DFT results

* h-boron nitride, (0001)-plane biaxial strain: -1%: rev-vdW-DF2 (remark: without LO-TO splitting) maximum zone-center phonon frequency (no LO-TO splitting) 1402 1/cm; vs observed: unstrained BN (hexagonal, AA' stacking, P63/mmc): highest zone-centre phonon 1367 cm⁻¹ (infrared spectroscopy)
* ScGa2AlO6 (P4/mmm): DFT (PBEsol) density of states within about 0.2 eV of the Fermi energy 0.618 states/eV per atom
* Ga$_{2}$GeS$_{4}$ (R$\bar{3}$m): DFT-LDA density of states within about 0.2 eV of the Fermi energy 0.152 states/eV per atom
* S$_{4}$Se$_{2}$Sn$_{2}$Ti (P$\bar{3}$m1): PBE+D3(BJ) unit-cell edge length a 3.634 Å, c lattice constant 17.37 Å, volumetric mass density 4.776 g/cc, mean NN distance 2.563 Å
* γ-tellurium dioxide, uniaxial strain ε = +2.4% along [100]: PET-OMAD-S+D3(BJ) (machine-learned potential) (remark: doubtful: it relaxed to a cell whose proportions differ from the given one's by over 8%) ΔE vs. the undeformed cell 5.257 meV per atom, uniaxial stress (tension positive) 4.661 GPa
* hexagonal barium vanadium sulfide (P6$_{3}$/mmc): DFT (PBE) cell volume per atom 22.4 Å³/atom; vs observed: volume 21.97 Å³/atom (diffraction)
* tetragonal rutile tin dioxide: HSE06 hybrid DFT computed E$_{g}$ 2.37 eV; vs observed: band gap 3.8 eV (rutile, powder, UV-vis-NIR diffuse reflectance)
* heptascandium decachloride (C2/m), (001)-plane biaxial strain: -1%: DFT (PBEsol) density of states within about 0.4 eV of the Fermi energy 0.558 states/eV per atom, ΔE vs. the undeformed cell 0.814 meV per atom, average in-plane normal stress (+ tensile, − compressive) -0.581 GPa
* VW2Si6 (Fmmm): DFT (PBE) density of states within about 0.2 eV of the Fermi energy 0.321 states/eV per atom
* FeNi$_{4}$Pt$_{2}$ (R$\bar{3}$m): EAM (force field) cell volume per atom 11.9 Å³/atom
* open-framework silicon (Si24) (Cmcm), (001) plane strained biaxially by -2.25%, remaining dimensions unchanged: DFT (PBE) min. optical phonon freq. at Γ (imag. as negative) 49.97 1/cm
* Mg6As3Bi (R-3m): DFT (PBE) density of states within about 0.2 eV of the Fermi energy 0.164 states/eV per atom
* Mg$_{3}$O$_{5}$Sn$_{2}$ (I4/mmm): revPBE m$_{h}$* (harmonic average over directions) 0.911 m₀
* ordered Ta$_{0.5}$Nb$_{0.5}$P (Pmc2$_{1}$): DFT (PBEsol) cell volume per atom 15.6 Å³/atom
* Ba$_{2}$BiNbO$_{6}$ (P4/mmm), at the lattice parameters of Sr$_{2}$BiNbO$_{6}$: LAK computed E$_{g}$ 0.00 eV; vs observed: Ba2BiNbO6 (double perovskite, R-3): band gap 2.8 eV (film, 300 K, UV-vis-NIR absorption)
* C$_{5}$Nb$_{3}$W$_{3}$ (Cm): PET-OMat-S (machine-learned potential) cell volume per atom 11.8 Å³/atom